| Formula | Space group | Theory | Highest mode slope [cm-1/GPa] | Highest mode Gruneisen parameter | Least Gruneisen parameter of modes from 50 cm-1 | Bulk modulus [GPa] | measured |
|---|---|---|---|---|---|---|---|
| Cs3SbO3 | P213 | r2SCAN+rVV10 | 5.4 | 0.18 | 0.1 | 23 | - |
| Sr4Hf3O10 | I4/mmm | r2SCAN | 7.3 | 1.44 | -1.76 | 153 | - |
| Sr6YGa(BO3)6 | R-3 | r2SCAN | 6.7 | 0.46 | -0.08 | 89 | - |
| BaAs2O6 | C2/c | r2SCAN | 5.2 | 0.37 | -0.6 | 66 | - |
| hexagonal tantalum diboride | - | r2SCAN | 3.7 | 1.43 | 1.43 | 315 | bulk modulus 336.3 GPa (AlB2-type hexagonal, powder, equation of state from high-pressure X-ray diffraction) |
| PrCoSi | P4/nmm | r2SCAN+rVV10 | 3.4 | 0.60 | 0.3 | 63 | - |
| Ba3V2O3S4 | P63 | r2SCAN | 4.7 | 0.27 | 0.24 | 49 | - |
| ordered Sr0.5Ca0.5O2 | C2 | r2SCAN | 5.9 | 0.56 | 0.54 | 84 | - |